Simulation summary

At the PET-OMAD-S+D3(BJ) (machine-learned potential) level, γ-GaSe [R3m] (+4.5% shear strain between [11-20] and [1-100]) (remark: without LO-TO splitting) shows a highest Γ-point phonon frequency of 307 cm⁻¹. As measured, unstrained GaSe (γ, R3m) has a highest zone-centre phonon of 307.4 cm⁻¹ (single crystal, 298 K, A1 mode, Raman scattering).
At the HLE16 level, K4Se3S [P3m1] shows a conduction-band effective mass of 0.93 m0.
At the DFT-r2SCAN level, ordered Sc0.75Al0.25N [C2/m] shows a mean atomic volume of 10.7 Å^3/atom.
At the DFT-HSE06 level, VAu4 [I4/mmm] shows a ΔE_f of 0.04 eV/atom.
At the DFT-r2SCAN level, HgMoO4 [C2/c] (+1.6% uniaxial strain along [100]) shows a mean lateral strain ε_lat of -0.965 %.
According to DFT-PBEsol, CuY3N [Pm-3m] has a Drude plasma energy ħω_p averaged over directions of 3.254 eV, a mean ρ_0 × λ over crystal directions of 11.97 10⁻¹⁶ Ω m², a Hill-averaged Poisson ratio of 0.301, a v_L (polycrystal) of 5.105 km/s, a polycrystalline transverse sound velocity of 2.722 km/s and a θ_D from the mean sound velocity of 330.4 K.
At the DFT-PBEsol level, MgAgAlTe3 [Cm] shows a min. optical phonon freq. at Γ (imag. as negative) of 31.40 cm⁻¹.
At the DFT-PBEsol level, K2CdThTe2S2 [P2/m] shows a conduction-band effective mass of 0.57 m0.
According to DFT-r2SCAN, Ta2Si [I4/mcm] (ε_[100] = -1.2%, uniaxial) has a DOS near E_F (about ±0.2 eV) of 0.498 states/eV per atom, an E_strained − E_unstrained of 1.857 meV/atom and an applied uniaxial stress (σ > 0 for tension) of -3.013 GPa.
At the DFT-PBEsol level, delta′-NbN (ε_[0001] = +0.8%, uniaxial) (remark: without LO-TO splitting) shows a highest Γ-point phonon frequency of 653 cm⁻¹.
According to r2SCAN-L, Mg3La [Fm-3m] has a ΔE_f of -0.15 eV/atom. Experimentally, it has a formation enthalpy of -12.9 kcal/mol, or -0.14 eV/atom (298 K).
According to DFT-PBEsol, ZnO (+1.6% biaxial strain parallel to (11-20)) (remark: without LO-TO splitting) has a highest Γ-point phonon frequency of 527 cm⁻¹. In the lab, unstrained ZnO (P63mc) shows a highest zone-centre phonon of 551.7 cm⁻¹ (single crystal, 10 K, inelastic neutron scattering).